Computed values

In the lab, Ba2PbO4 (I4/mmm) shows a volume of 17.44 Å³/atom (diffraction). PBEsol gives Ruddlesden-Popper barium orthoplumbate (compare: elements) a volume V from the PBE functional revised for solids (PBEsol) of 17.47 A^3/atom and an E_form at the PBEsol level of -2.066 eV atom⁻¹. HSE06 gives Br₅TeThY (Pm, no. 6) a theoretical electronic band gap of 2.61 eV. constrained RPA (on r²SCAN's bands without spin) gives Cl₂ITi (C2/m, no. 12) (bands: r2scan) a U_cRPA (frontier d bands) of 3.6 eV, a J_H (cRPA, frontier d bands) of 0.39 eV, a U_cRPA/W for the frontier d states of 4.24 and an energy cost of moving an electron between two ions divided by the hopping broadening of its orbitals of 3.24. r²SCAN+rVV10 gives NSr₂Tl (P6₃/mmc, no. 194) a formation enthalpy of -0.61 eV atom⁻¹. r²SCAN gives Co₅Lu (P6/mmm, no. 191) a maximum local magnetic moment of 1.86 Bohr magnetons, a magnetic polarization J of 1.16 T, an absolute DOS spin polarization at E_F of 77 % and an E(lowest non-FM order) − E(FM) of 82 meV per magnetic atom. r²SCAN gives Ca3Zn4Si2 (Cm) (no spin) a formation enthalpy of -0.41 eV atom⁻¹. PBE predicts that BiCs₃Te₃ (R3c, no. 161) has a cell volume per atom of 52.6 A^3/atom. r²SCAN gives AsS₃Sc₃ (Pc, no. 7) a formation enthalpy of -1.99 eV atom⁻¹.